DFT results

Formula  Space group  System  measured  Theory  Remark  VBM depth below vacuum [eV]
NaNbSeS  P-6m2  (11-20) surface, 6.8 Å film  -  DFT (PBE)  -  3.2
In3GaTeSe3  Cm  sheet, 2 layers  -  HSE06@PBE  doubtful  6.0
baddeleyite (zirconium oxide)  -  (010) slab, slab thickness = 5.2 Å  -  DFT (LDA)  -  4.0
In4GaSb5  Cm  (010) surface, 9.3 Å film  -  DFT (PBE)  -  4.6
cooperite (platinum monosulfide)  -  (101) slab, slab thickness = 12.1 Å  -  HSE06@PBE  -  6.2
β-GaSe  P63/mmc  sheet, 4 layers  GaSe (phase not stated): ionisation energy 5.4 eV  PBEsol+D3  -  5.1
CoC₂N₂S₂  C2/m  two-dimensional crystal, layer number N = 1  -  HSEsol  -  5.8
Al₃P₂As(112̄0)  P3m1  slab thickness = 3.9 Å  -  HSE06@PBE  -  6.4
manganese thiophosphate (MnPS₃)  C2/m  two-dimensional crystal, 2-layer-thick film  -  rVV10  not the ground state  5.4
Ga2AlAs2Sb  P3m1  (11-20) surface, 10.4 Å film  -  hybrid DFT (HSE06)  -  5.3
GaAlO₃(112̄0)  R3̄  slab thickness = 9.9 Å  -  DFT (PBE)  -  7.0
strontium monotelluride (SrTe)  -  (001)-oriented film, t ≈ 13 Å, outermost Sr atoms replaced with Ba  -  LAK  -  4.2
rock salt sodium fluoride(001)  -  slab thickness = 9.4 Å  -  PW91  -  6.9
Sb₃GaSeS₃Te₂  Cm  two-dimensional crystal, 2-layer-thick film  -  HSE06@PBE  doubtful  5.9
germanium(IV) selenide (GeSe₂)  I4̄2d  (110) slab, slab thickness = 8.5 Å  -  hybrid DFT (HSE06)  -  6.8
3R-MoS2  R3m  sheet, 1 layer  MoS2 (2H monolayer, P63/mmc): ionisation energy 6.02 eV (monolayer, UPS)  DFT (r2SCAN)  -  6.1